Computed values

With PBEsol+DMFT at 600 K with a fixed double counting, paramagnetic, we obtain for CaLaNi6Cu4 (P6/mmm) (double counting: fixed, kelvin: 600) a paramagnet's gap by DMFT of 0.0 eV, a mass enhancement by DMFT of 1.50, an electronic heat capacity coefficient γ by DMFT, per formula unit of 25.9 mJ/(mol K²), a paramagnet's largest lasting local moment along one axis by DMFT of 0.10 μB and a largest instantaneous local moment along one axis by DMFT of 0.98 μB.
With r²SCAN+rVV10, we obtain for NiTeSe5 (No. 2) an energy of formation of -0.04 eV per atom.
Calculations on monoclinic calcium carbide-III with r²SCAN yield a density of 2.20 g/cm³, an energy above competing phases of 90 meV/atom and a cohesive energy of 5.91 eV/atom. In the lab, it shows a density of 2.17 g/cm³ (III, X-ray density).
With r²SCAN+rVV10, we obtain for NpPd2Sb (Fm-3m) an energy of formation of -0.68 eV per atom.
With r²SCAN, we obtain for Zn2Co3IrS8 (R-3m) a bulk modulus of 118 GPa.
Calculations on MnAlSi (No. 63) (non-spin-polarized) with r²SCAN yield an energy of formation of 0.15 eV per atom.
With r²SCAN, we obtain for Zn4CO (No. 1) a density of 6.00 g/cm³, an energy above competing phases of 104 meV/atom, a cohesive energy of 3.17 eV/atom and a states at Fermi level of 0.12 per eV per atom.
Calculations on MgB3N3Se (No. 2) with r²SCAN yield a net moment of 0.00 μB per atom.
With r²SCAN+rVV10, we obtain for Sr3WP4 (No. 14) a density of 4.37 g/cm³, an energy above competing phases of 47 meV/atom and a cohesive energy of 4.56 eV/atom.
Calculations on Pd3C2 (No. 12) with r²SCAN yield a net moment of 0.00 μB per atom.
Calculations on La3Cu2O7 (Cmcm) with r²SCAN+U yield a net moment of 0.00 μB per atom.
With r²SCAN+rVV10, we obtain for Ga2SiTe5 (No. 5) a volume of 32.4 Å³ per atom.
Calculations on Cs4NaPbNS3 (No. 2) with r²SCAN yield an energy of formation of -0.93 eV per atom.
Calculations on Ta2Mn2Fe2Si5 (No. 72) with r²SCAN yield a volume of 12.8 Å³ per atom.
With r²SCAN, we obtain for Y3AlN4 (Cmc21) an energy of formation of -1.83 eV per atom.
With r²SCAN, we obtain for BaLaFe4As4 (No. 123) a net moment of 0.00 μB per atom.
With r²SCANh, we obtain for LiAgBeSiS4 (Pc) a calculated band gap of 4.12 eV.
Calculations on Ni3TiO5 (No. 147) with r²SCAN+U yield an energy of formation of -1.83 eV per atom.
Calculations on TiGeO4 (Cmcm) with r²SCAN yield a volume of 11.6 Å³ per atom.
Calculations on magnesium hexafluorosilicate (No. 148) with G0W0 with the Bethe-Salpeter equation (from r²SCAN) yield a calculated optical gap by G0W0 and the Bethe-Salpeter equation of 11.92 eV, an energy of the lowest direct exciton by G0W0 and the Bethe-Salpeter equation of 11.92 eV and a calculated binding energy of the exciton that the optical gap counts of 1.83 eV.
Calculations on Mn2MoIn (No. 225) with r²SCAN yield a density of 8.22 g/cm³, a cohesive energy of 3.55 eV/atom and a states at Fermi level of 0.546 per eV per atom.
With HSE, we obtain for Ba3Sb2O8 (No. 166) a net moment of 0.00 μB per atom.
With r²SCAN+rVV10, we obtain for GaHfF7 (Fddd) a volume of 12.1 Å³ per atom.
With r²SCAN+U, we obtain for cobalt(II) oxide (No. 225) a volume of 9.7 Å³ per atom. In the lab, CoO (I4/mmm) shows a volume of 9.58 Å³/atom (diffraction).
With GGA-PBEsol, we obtain for Rh(NO2)3 (No. 146) (compare: elements) a volume in PBEsol of 11.45 Å³ per atom and a formation energy in PBEsol of -0.474 eV per atom.
Calculations on Co2Ga3 (No. 164) with r²SCAN yield a density of 8.06 g/cm³, an energy above competing phases of 33 meV/atom, a cohesive energy of 3.76 eV/atom and a states at Fermi level of 0.62 per eV per atom.
With r²SCAN+rVV10, we obtain for Mg3VN2Se2 (No. 7) a volume of 16.2 Å³ per atom.
Calculations on Hf6Zr2C (No. 160) with r²SCAN yield an energy of formation of -0.24 eV per atom.
Calculations on K2NaScAl2V8Si14O46 (No. 1) with r²SCAN+U+rVV10 yield a calculated band gap of 0.62 eV.
With PBEsol+DMFT at 600 K with a fixed double counting, paramagnetic, we obtain for NbVSe6 (No. 11) (double counting: fixed, bands: pbesol, kelvin: 600) a paramagnet's gap by DMFT of 0.0 eV, a mass enhancement by DMFT of 1.19, an electronic heat capacity coefficient γ by DMFT, per formula unit of 8.2 mJ/(mol K²), a paramagnet's largest lasting local moment along one axis by DMFT of 0.41 μB and a largest instantaneous local moment along one axis by DMFT of 1.87 μB.
Calculations on In5AsP4 (No. 4) with r²SCAN+rVV10 yield a density of 4.94 g/cm³, an energy above competing phases of 6 meV/atom and a cohesive energy of 3.40 eV/atom.
Calculations on Ti3GaC (No. 63) with r²SCAN yield a bulk modulus of 157 GPa.